Calculated properties

Compound; Symmetry; System; Theory; Remark; Result; experiment
TiVFe2 intermetallic; P4/mmm; biaxially strained by +1% in the (001) plane; PBEsol; -; volume 12.0 Å³/atom; -
MgO; Fm-3m; -; HSE06@PBE; -; theoretical band gap 6.52 eV; band gap = 7.7 eV (rock salt)
rubidium potassium manganese fluoride (RbK2Mn2F7); I4/mmm; -; PBE; not the ground state; volume 16.7 Å³/atom; -
ZrSiC2; P3m1; biaxially strained by +1.6% in the (0001) plane; PBEsol; -; theoretical smallest direct gap 0.984 eV; -
LiMoP2O8; P21/c; -; r2SCAN; -; largest spin moment on one atom 0.880 μB; -
ordered W0.25Mo0.75Te2; Imm2; -; rev-vdW-DF2; -; volume 25.4 Å³/atom; -
K2BiSbS4; C2/m; -; PBEsol; -; theoretical band gap 0.96 eV; -
rutile GeO2; P42/mnm; +1.6% uniaxial strain along [100]; HSE06@PBE; -; theoretical smallest direct gap 2.934 eV; unstrained GeO2 (rutile, P42/mnm): band gap = 4.68 eV
Mn6IrNi intermetallic; P-6m2; -; PBE; -; density of states within about 0.2 eV of the Fermi level 0.829 states/eV per atom; -
magnesium manganese telluride (MgMnTe2); Cm; -; PBEsol; -; mean electron effective mass 1.25 m_e; -
Sn3Bi2 intermetallic; Pn-3m; uniaxially strained by +4.5% along [111], zero transverse strain; PBE; doubtful: the k-mesh, or the interpolation on it, may be too coarse; density of states within about 0.2 eV of the Fermi level 0.391 states/eV per atom; -
Lu2Y intermetallic; R-3m; -; PET-MAD-S 1.6 (machine-learned potential); without LO-TO splitting; highest zone-center phonon frequency 109 cm-1; -
Tl2Ga2SeTe3; Fmm2; -; r2SCAN; doubtful: it includes the strain energy of another functional's geometry; formation energy -0.49 eV/atom; -
tetragonal PbTiO3; P4mm; -1.5% biaxial strain in the (001) plane; LDA; -; "energy relative to the unstrained cell 2.923 meV/atom; mean in-plane stress, positive in tension -2.237 GPa"; -
yttrium scandium indium nitride (YSc2In2N5); Imm2; biaxially strained by -1% in the (001) plane; r2SCAN; doubtful; hole mass (harmonic mean over directions) 0.435 m_e; -
PdAu4Cu3Sn4 intermetallic; C2/m; +1.6% axial strain in the [010] direction; LDA; -; volume 17.5 Å³/atom; -
Li4SiGeO6; Cm; +2.4% uniaxial strain along [001], other dimensions held; PBEsol; -; mean electron effective mass 0.56 m_e; -
ordered Ge0.25Si0.75O2; C2; biaxially strained by -1.5% in the (001) plane; rigid-ion Morse (force field); -; volume 14.0 Å³/atom; -
ordered Ge0.25Si0.75; Fmm2; biaxially strained by -2% in the (100) plane; PBE; -; volume 21.8 Å³/atom; -
potassium strontium antimonide (K5Sr2Sb3); I4/mmm; -; PBE+D3(BJ); -; mean electron effective mass 0.15 m_e; -
TaNbCN; P3m1; +1.5% uniaxial strain along [0001]; PBEsol; -; theoretical band gap 0.00 eV; -
IrCo3; R-3m; -; SevenNet-0 (machine-learned potential); -; volume 12.2 Å³/atom; -
SnPtTe4; -; sheet, +2.4% biaxial strain in its plane; HSE03; -; theoretical band gap 0.25 eV; -
beta-trisilicon tetranitride; -; -; PBEsol; doubtful: it includes the strain energy of another functional's geometry; formation energy -1.38 eV/atom; formation enthalpy = -828 kJ/mol (powder, 298.15 K, fluorine combustion calorimetry)
MgCdSe2; P63mc; -; PBE; -; volume 28.3 Å³/atom; -
tetragonal bismuth iron oxide; -; biaxially strained by +1.6% in the (001) plane; rev-vdW-DF2; -; net magnetic moment 0.00 μB/atom; BiFeO3 (perovskite): saturation moment per atom = 0.01 μB (in a saturating field, 5 K, weak ferromagnetism of canted antiferromagnet, epitaxial film, SQUID magnetometry)
Ge2TiO6; I4/mmm; -; MACE-MPA-0 (machine-learned potential); without LO-TO splitting; highest zone-center phonon frequency 625 cm-1; -
Sb2S3; R-3m; +1.5% biaxial strain in the (0001) plane, other dimensions held; LDA; -; "energy relative to the unstrained cell 4.571 meV/atom; mean in-plane stress, positive in tension 2.046 GPa"; -
ordered Si2.5Ge0.5Sb4; Pm; -; PET-OMAD-S (machine-learned potential); -; formation energy 0.37 eV/atom; -
scandium gallium aluminum nitride (Sc2GaAl3N6); Cm; -; PBEsol; -; theoretical smallest direct gap 1.359 eV; -
hafnium tin sulfide (HfSnS4); P3m1; -; rev-vdW-DF2; -; hole mass (harmonic mean over directions) 0.861 m_e; -
titanium niobium nitride (Ti3Nb2N5); Immm; biaxially strained by +1% in the (001) plane; r2SCAN; -; "density of states within about 0.2 eV of the Fermi level 0.459 states/eV per atom; mean in-plane stress, positive in tension 5.165 GPa"; -